{"compound": "Mg3Y2As4", "space_group": "P-43m", "system": "+1.5% biaxial strain in the (001) plane", "method": "RPBE", "calculated band gap [eV]": 1.38}
{"compound": "2H-germanium", "system": "-2.4% biaxial strain parallel to (10-10)", "method": "PBE0", "calculated band gap [eV]": 0.61}
{"compound": "alpha-cristobalite-like CO2", "space_group": "P41212", "system": "-2.4% biaxial strain in the (001) plane", "method": "HSE06@PBE", "calculated band gap [eV]": 9.08}
{"compound": "HfSi2N4", "space_group": "Cc", "method": "HSE06@PBE", "calculated band gap [eV]": 3.18}
{"compound": "InBSb2", "space_group": "P3m1", "system": "at a pressure of 4.5 GPa", "method": "PBE", "calculated band gap [eV]": 0.00}
{"compound": "NaBiTi2O6 (NBT)", "space_group": "P4mm", "method": "r²SCAN0", "calculated band gap [eV]": 5.23, "experiment": "Bi0.5Na0.5TiO3 (rhombohedral perovskite, R3c): band gap 3.3 eV"}
{"compound": "demicheleite-(Br) (bismuth thiobromide)", "method": "PBE0@PBE", "calculated band gap [eV]": 3.21, "experiment": "band gap 1.95 eV (experimental value quoted from Springer Materials)"}
{"compound": "HgZn5Se6", "space_group": "Pm", "system": "+2% biaxial strain in the (001) plane, other dimensions held", "method": "HSE06@PBE", "calculated band gap [eV]": 1.49}
{"compound": "Ge2As2Te5", "space_group": "P-3m1", "system": "+1.6% biaxial strain parallel to (0001)", "method": "HSE06@PBE", "remark": "doubtful: the k-points may have missed a band edge, or a crossing of bands", "calculated band gap [eV]": 0.45}
{"compound": "HfRhGe", "space_group": "P-62m", "method": "LAK", "calculated band gap [eV]": 0.00}
{"compound": "Si3Ge2Sn", "space_group": "P3m1", "system": "-0.5% biaxial strain in the (0001) plane", "method": "GW (G0W0 from PBE)", "calculated band gap [eV]": 0.59}
{"compound": "GeYSbS4", "space_group": "I-4m2", "system": "at 2 GPa", "method": "LDA", "calculated band gap [eV]": 0.00}